According to HSE06, Gd2SrO4 (space group Pnma) has a calculated band gap of 5.10 eV.
At the HSE06 level, HfGa2MgN4 (space group I-42m) shows a calculated band gap of 3.45 eV.
At the HSE06 level, Mg2SeS (space group R-3m) shows a calculated band gap of 2.91 eV.
At the GW (G0W0 from r2SCAN) level, Ba2NbO3N (space group Pnma) (start: r²SCAN) shows a calculated band gap of 4.73 eV.
As measured, Ga4Bi2O9 (Pbam) has a band gap of 2.75 eV (powder). According to HSE06, mullite-type Ga4Bi2O9 has a calculated band gap of 4.24 eV.
At the r2SCAN level, In2Ni2Th (space group P21/m) shows a calculated band gap of 0.00 eV.
According to r2SCAN+rVV10, InSbTe3 (space group R3m) (remark: without spin-orbit coupling) has a calculated band gap of 0.11 eV.
At the GW (G0W0 from HSE06) level, Ga4GeO7 (space group Pmn21) shows a calculated band gap of 5.64 eV.